Computed values

ZnIn2GeN4 in No. 82 by r2SCAN → calculated smallest direct gap 0.684 eV
ordered Ga0.5Al0.5BP2 in No. 38, (001) biaxial strain, ε = -2% by HSE06 → calculated smallest direct gap 1.440 eV, energy relative to the unstrained cell 9.414 meV/atom, mean in-plane stress, positive in tension -4.942 GPa
MgSiN2 in No. 156, keeping the MgGeN2 lattice by HSEsol → calculated smallest direct gap 2.308 eV; vs expt.: MgSiN2 (Pna21): smallest direct gap 6.35 eV (film, optical transmittance)
WPtSrO6 in No. 149 by HISS → calculated smallest direct gap 4.270 eV
MgSrSe2 in No. 166 by PBEsol → calculated smallest direct gap 2.246 eV
Ba2Ge in Fm-3m by HSE06 → calculated smallest direct gap 0.374 eV, hole mass (harmonic mean over directions) 0.550 m_e
Zn3Cd3SeTe5 in No. 156, at a pressure of 1 GPa by r²SCAN0 → calculated smallest direct gap 2.123 eV
β-white P, at a pressure of 1 GPa by LDA → calculated smallest direct gap 2.559 eV; vs expt.: P (fibrous red phosphorus, P-1) at ambient pressure: band gap 1.9 eV
ordered Ca2SiSe3.5S0.5 in No. 6, (100) biaxial strain, ε = -0.8% by vdW-DF → calculated smallest direct gap 2.464 eV
O1-NiO2 in No. 164 by M06-SX → calculated smallest direct gap 3.329 eV
V2LuYO8 in No. 119 by HSE06 → calculated smallest direct gap 4.589 eV
CdCaOTe in No. 186 by AM05 → calculated smallest direct gap 0.676 eV
AlAgSiS4 in No. 82 by M06-HF → calculated smallest direct gap 9.202 eV
ordered Mg0.5Cd0.5S in No. 160, (0001) biaxial strain, ε = -1.5% by mBEEF → calculated smallest direct gap 2.763 eV
Ga3B2Sb5 in No. 44 by revPBE0 → calculated smallest direct gap 1.424 eV
HfRb2Br4I2 in No. 12, +2.4% [010] uniaxial strain by HSE06 → calculated smallest direct gap 3.808 eV